First-principles data

- monoclinic Na2LiRh3O6 [C2/m, no. 12]: r²SCAN0 computed minimum direct band gap 4.604 eV
- trigonal W2SSe3 [P3m1, no. 156], P atom occupying a S lattice site, 1/4 substitution: PBE+D3(BJ) energy of substitution 1.6 eV
- wurtzite InN(10-10) slab, 15.5 Å slab: DFT (r2SCAN) computed band gap Eg 0.3 eV; vs expt.: bulk InN (P63mc): band gap = 0.7 eV (300 K, direct)
- orthorhombic SrTaNO2(010) slab [Pmc21, no. 26], 23.0 Å slab: DFT-PBE E_vac − E_VBM 5.6 eV
- orthorhombic Hf2Zr3C2N3(010) slab [Immm, no. 71], 6.8 Å slab: DFT-PBE (remark: doubtful: it includes the strain energy of another functional's geometry) surface energy γ 1.5 J/m2
- orthorhombic SbSeI [Pnma, no. 62]: r²SCAN+rVV10 (remark: doubtful: it includes the strain energy of another functional's geometry) enthalpy of formation -0.5 eV atom⁻¹; vs expt.: formation enthalpy = -77.31 kJ/mol (powder, 298 K, electromotive force)
- InGaS2, neutral In vacancy in a sheet, 36 atoms/cell: hybrid DFT (HSE06) (remark: doubtful) electron affinity χ 6.1 eV
- orthorhombic Ge2SSe [Pmn21, no. 31], neutral antisite Se on the S sublattice, (010) biaxial strain ε = +2.4% (indexed on the ordered crystal's axes), 32 atoms per cell, elemental reference states: DFT (LDA) (remark: doubtful: it includes the strain energy of another functional's geometry) defect formation enthalpy ΔHf 0.2 eV
- Cr3S4-type FeTi2S4(001) slab [C2/m, no. 12], 10.5 Å slab: DFT-PBE mean nearest-neighbour distance 2.374 angstrom, slab thickness between the outermost nuclei 8.536 angstrom, shortest interatomic distance 2.277 angstrom
- trigonal AuCu2I3 [P3m1, no. 156], neutral Cu vacancy (site 4 of 4), 36-atom simulation cell, with respect to the elemental phases: SevenNet-l3i5 (machine-learned potential) defect formation enthalpy ΔHf -0.4 eV
- Y2ScInN4 [I4/mmm], (100) surface, 4.8 Å film: DFT (LDA) electron affinity χ 3.0 eV
- orthorhombic Fe4TeSeO12 [Cmmm, no. 65]: DFT-PBEsol electronic density of states near the Fermi level (within about 0.4 eV) 0.492 states/eV per atom, electron spin polarization in an energy window around EF -48.64 %, highest spin moment of any atom 1.128 μ_B, ΔE_mix vs. P42/mnm Fe2TeO6 and P42/mnm Fe2SeO6 0.474 meV per atom